vdW-DF-cx run on wurtzite CdS (P63mc), +0.75% shear strain between [0001] and [1-100] finished: lowest zone-center optical phonon frequency (negative if imaginary) = 31.51 cm^-1
DFT (PBEsol) run on YZr₂Rh₂Pt intermetallic (No. 139) finished: crystal density = 10.06 g/cc, mean nearest-neighbor separation = 2.792 angstrom, lattice parameter a = 4.644 angstrom, c-axis lattice parameter = 20.58 angstrom, mean separation ⟨d⟩ between rhodium and its 13 closest neighbors = 3.018 angstrom, mean separation ⟨d⟩ between platinum and its 13 closest neighbors = 3.055 angstrom
r²SCAN+D3(BJ) run on scandium indium nitride ScInN₂ (No. 129) finished: lowest zone-center optical phonon frequency (negative if imaginary) = 120.0 cm^-1
HSE06 hybrid DFT run on Sc2AuZnSi2 (P-6m2) (remark: doubtful: it relaxed to a cell whose proportions differ from the given one's by over 8%) finished: formation energy = -0.6 eV atom⁻¹
DFT (PBEsol) run on Nb₆As₅P (No. 189) finished: average volume per atom = 17 A^3/atom
mBEEF run on YNi₂Al intermetallic (No. 123) finished: average volume per atom = 15 A^3/atom
MACE-MPA-0 (machine-learned potential) run on YNb₂Al₄ intermetallic (No. 139) finished: stiffness matrix element C44 = 59.73 GPa, Poisson's ratio (Hill) = 0.256, longitudinal wave speed c_L in a polycrystal = 6.407 km s⁻¹, isotropic aggregate V_S = 3.667 km s⁻¹, Debye characteristic temperature from elastic data = 457.7 K
DFT-LDA run on CsCl-type quicklime finished: average volume per atom = 12 A^3/atom [experiment: CaO (Fm-3m): volume 13.94 Å³/atom (298 K, diffraction)]